DFT results

Ag9In4 (P-43m, no. 215)
functional: r2SCAN
average volume per atom: 18.8 Å3/atom
experimental value: volume 18.78 Å³/atom (diffraction)

AgTi6S12 (C2/m, no. 12)
functional: r2SCAN
average Bader volume of Ag: 17.7 Å³
average Bader volume of Ti: 8.8 Å³
average Bader volume of S: 26.2 Å³

NiIrSb (P4/nmm, no. 129)
functional: r2SCAN
ε_2 at 0.5 eV excluding the intraband (Drude) term: 21
ε_2 at 0.75 eV excluding the intraband (Drude) term: 34
ε_2 at 1 eV excluding the intraband (Drude) term: 44
ε_2 at 1.25 eV excluding the intraband (Drude) term: 32
ε_2 at 1.5 eV excluding the intraband (Drude) term: 25
ε_2 at 2 eV excluding the intraband (Drude) term: 21

NaRhTeO6 (P-31c)
functional: r2SCAN
theoretical band gap of the insulating spin channel: 2.95 eV